Calculated properties

VSi₅C₅Sn [Cm] | DFT (PBE) (remark: doubtful: it includes the strain energy of another functional's geometry) | ΔH_f: 0.2 eV atom⁻¹
ZrHf₃Se₈ [Amm2] | SevenNet-0 (machine-learned potential) | ΔH_f: -1.2 eV atom⁻¹
niobium(IV) telluride (NbTe₂), isolated sheet | revPBE | N(E) within ~0.2 eV of E_F: 0.720 states/eV per atom
NiAs-type CrSb [P63/mmc] | DFT (PBEsol) | lattice parameter along the a axis: 3.949 Å | lattice parameter c: 5.754 Å | mass per unit volume: 7.428 g/cm3 | mean nearest-neighbour distance: 2.696 Å; vs expt.: a = 4.127, c = 5.451 Å (NiAs type, 298 K), density 7.11 g/cm³
Co₈Nb₃Ta [P-4m2], -3% biaxial strain in (001), no Poisson relaxation | DFT (LDA) | N(E) within ~0.4 eV of E_F: 1.328 states/eV per atom | strain energy E_s: 46.99 meV/atom | average in-plane normal stress (+ tensile, − compressive): -22.38 GPa
AsAl2BN4 [Cm] | PBE+D3(BJ) | mass per unit volume: 4.306 g/cm3 | mean nearest-neighbour distance: 1.762 Å | lattice parameter along the a axis: 10.91 Å | b lattice parameter: 2.841 Å | lattice parameter c: 4.885 Å | lattice parameter β (conventional cell): 94.84 degrees
CdMgO₂ [P3m1], at the lattice parameters of MgZnO₂ | MACE-MPA-0 (machine-learned potential) | single-crystal elastic constant C44: 12.05 GPa | ν_H: 0.469 | longitudinal sound speed in the polycrystalline material: 6.208 km s⁻¹ | polycrystalline shear wave velocity: 1.512 km s⁻¹ | elastic Debye temperature θ_D: 223.0 K
Al₂SbAs [P-4m2] | DFT (PBE) | computed E_g (direct): 0.705 eV
ZrHf₂S₆ [R-3], +2% isotropic strain within the (0001) plane | SevenNet-0+D3(BJ) (machine-learned potential) | lowest q = 0 optical phonon frequency ν_opt (minus sign if imaginary): 62.26 cm⁻¹
AgSr₂O₆I [Fm-3m] | DFT (PBE) | volume: 15 Å^3/atom
CuTlF4 [R-3m] | DFT (r2SCAN) (remark: doubtful: it includes the strain energy of another functional's geometry) | ΔH_f: -1.7 eV atom⁻¹
yttrium orthotantalate (YTaO₄) [Cmmm] | DFT (PBEsol) (remark: doubtful) | average electron effective mass: 0.83 m0
Si₂CGe [Cm] | DFT (r2SCAN) | N(E) within ~0.4 eV of E_F: 0.106 states/eV per atom
Ta₂CuLiO₆ [R3] | SevenNet-0+D3(BJ) (machine-learned potential) | ΔH_f: -2.4 eV atom⁻¹
hcp aluminium [P6₃/mmc] | rVV10 | volume: 16 Å^3/atom; vs expt.: Al (Fm-3m): volume 16.41 Å³/atom (diffraction)
TaNb2C3 [P-3m1], on the lattice of TaNb2N3 | DFT (r2SCAN) | N(E) within ~0.2 eV of E_F: 0.310 states/eV per atom
PbHgBaSe₃ [P-6] | DFT (PBE) | computed band-gap energy: 0.9 eV
MoZrSiN [R3m] | CHGNet 0.3.0 (machine-learned potential) | volume: 14 Å^3/atom
fluorite titanium(IV) oxide, at a pressure of 6 GPa | DFT (PBE) (remark: without LO-TO splitting) | highest optical phonon frequency at Γ: 581 cm⁻¹; vs expt.: TiO2 (P42/mnm) at ambient pressure: highest zone-centre phonon 828 cm⁻¹ (300 K, polarised Raman)
SnMg₂GeO₆ [R3], uniaxial [11-20] strain of +1% | DFT (PBE) | volume: 11 Å^3/atom
Al₂Ga₂InSb₅ [R3m] | RPBE (remark: doubtful: it includes the strain energy of another functional's geometry) | ΔH_f: -0.1 eV atom⁻¹
gallium(III) antimonide (GaSb) [Pa-3] | DFT (LDA) | volume: 26 Å^3/atom
ZnHgSSe [P3m1], -0.8% isotropic strain within the (0001) plane | DFT (LDA) | strain energy E_s: 0.992 meV/atom | average in-plane normal stress (+ tensile, − compressive): -0.860 GPa
VNa₃Rb₂O₄ [Ibam] | DFT (r2SCAN) | net spin moment: 0.2 Bohr magnetons per atom
Tl₂Te₅ [I4/m], -1.6% isotropic strain within the (110) plane | DFT (PBEsol) | volume: 33 Å^3/atom
Ni₂Ir₃CoSi₃ [P3m1] | DFT (PBE) | net spin moment: 0.3 Bohr magnetons per atom
PbSiCSn [P3m1] | DFT (r2SCAN) (remark: doubtful) | ⟨v_F⟩: 7.714 10⁵ m/s
GaSbSeTe₂ [Imm2], uniaxially strained by +1.5% along [001], zero transverse strain | DFT (PBEsol) | strain energy E_s: 1.655 meV/atom | stress along the uniaxial loading direction (positive for tension): 1.382 GPa
WGeSiO₆ [P2] | rev-vdW-DF2 | shortest Si–X distance (X in the first shell): 1.594 Å | distance from Si to its farthest first-shell neighbor: 1.679 Å
In₅P₃As₂ [R3m] | GFN1-xTB (tight binding) | G_VRH: 19.71 GPa | Young's modulus (Voigt–Reuss–Hill average): 53.40 GPa | single-crystal elastic constant C11: 92.06 GPa | single-crystal elastic constant C12: 49.02 GPa | single-crystal elastic constant C13: 43.01 GPa | single-crystal elastic constant C33: 97.26 GPa
AlGaInN₃ [Cc], uniaxially strained by +1.6% along [010], zero transverse strain | PBE0 | computed band-gap energy: 3.3 eV
HfGeTi₂O₈ [Pmm2], under +2.25% shear between [010] and [001] | r2SCAN0 | computed band-gap energy: 5.0 eV